Computed values

Al$_2$FeMn [No. 123], -1% biaxial strain parallel to (100)
functional: DFT (LDA)
total magnetic moment per atom: 0.6 Bohr magnetons per atom
experiment: unstrained Al2FeMn (alloy, Pm-3m): saturation moment per atom 0.44 μB (2 K, SQUID)

Cl$_3$Cu [No. 12], -3.6% uniaxial strain parallel to [001]
functional: optB88-vdW
total magnetic moment per atom: 0.0 Bohr magnetons per atom

AlMn [No. 221], +2% biaxial strain parallel to (111)
functional: r2SCAN+SOC
total magnetic moment per atom: 1.7 Bohr magnetons per atom

LuCo4Au [F-43m]
functional: WC
total magnetic moment per atom: 0.9 Bohr magnetons per atom